First-principles data

formula	symmetry	case	method	result	experiment
NbTe3	P21/m	-	r2SCAN+rVV10	total magnetic moment per atom 0.00 Bohr magnetons per atom	-
Hf3CuO	Cmcm	-	the bands' velocities (r2SCAN, with PBEsol's spin-orbit correction)	ħω_p (r2SCAN, incl. any SOC correction) 3.40 eV	-
Hf8C2N3	C2/m	-	r²SCAN	shear modulus of elasticity 112 GPa; Young's modulus 283 GPa	-
LiGdCl4	I41/a	temperature: 300	HSE06	proportion of heat-carrying phonon scattering due to 4-phonon interactions at 300 K (Peierls-Boltzmann equation, HSE06 hybrid functional) 9.4 %; HSE06 BTE mean free path Λ50 at 50% thermal conductivity accumulation at 300 K 21.5 nm	-
La7Rh5	Cm	-	r²SCAN	volumetric mass density 7.47 g/cc; energy relative to competing phases 58 meV atom⁻¹; energy of cohesion 5.22 eV atom⁻¹; Fermi-level density of states 0.65 per eV per atom	-
Nb8Tc	I4/mmm	-	r²SCAN	enthalpy of formation -0.11 eV atom⁻¹	-
Li4MgHg3	Immm	(101) slab	r²SCAN	surface formation energy 0.66 J/m^2	-
Hf2ZrC3	P-3m1	-	PBEsol	electrical resistivity at 300 K 14.5 micro-ohm cm	-
Mn3Pd7	C2/m	-	r²SCAN	enthalpy of formation -0.41 eV atom⁻¹	-
As2Te2S	R-3m	-	r2SCAN+rVV10	theoretical band gap Eg 0.76 eV	-
cubic perovskite TlCdF3	-	-	r²SCAN	mean atomic volume 17.1 A^3/atom	-
CuCd2GaTe4	I-42m	-	HSE06+D3	mean atomic volume 29.7 A^3/atom	-
Sr3Hg2	P4/mbm	-	r²SCAN	polarised reflectance contrast ΔR at 555 nm 3 points	-
CuHgSeI	Pna21	-	r2SCAN+rVV10	B0 35 GPa	-
AgIn2AsTe2	Cc	-	HSE06+D3	theoretical band gap Eg 0.76 eV	-
HfSb	P63/mmc	-	r²SCAN	mean atomic volume 24.3 A^3/atom	-
NaMn(CO3)2	P-1	-	r2SCAN+U	enthalpy of formation -1.81 eV atom⁻¹	-
LiMgIn	Cmcm	-	r²SCAN	volumetric mass density 3.90 g/cc; energy relative to competing phases 38 meV atom⁻¹; energy of cohesion 2.13 eV atom⁻¹; Fermi-level density of states 0.33 per eV per atom	-
SrPtSi	P213	(210) slab	r2SCAN+rVV10	surface formation energy 1.33 J/m^2	-
LiMg3Ga3	C2/m	-	r²SCAN	volumetric mass density 3.62 g/cc; energy relative to competing phases 59 meV atom⁻¹; energy of cohesion 2.34 eV atom⁻¹; Fermi-level density of states 0.23 per eV per atom	-
Tl2Ti2O7	C2/m	-	r²SCAN	volumetric mass density 6.37 g/cc; energy relative to competing phases 61 meV atom⁻¹; energy of cohesion 5.16 eV atom⁻¹	-
AlB2-type MgB2	P6/mmm	-	r2SCAN+rVV10	enthalpy of formation -0.19 eV atom⁻¹	formation enthalpy -55.66 kJ/mol (calorimetry)
La2Pt3Si	P21/m	-	r²SCAN	mean atomic volume 21.5 A^3/atom	-
Hg2Nb2O7	Fd-3m	-	r2SCANh	mean atomic volume 13.0 A^3/atom	-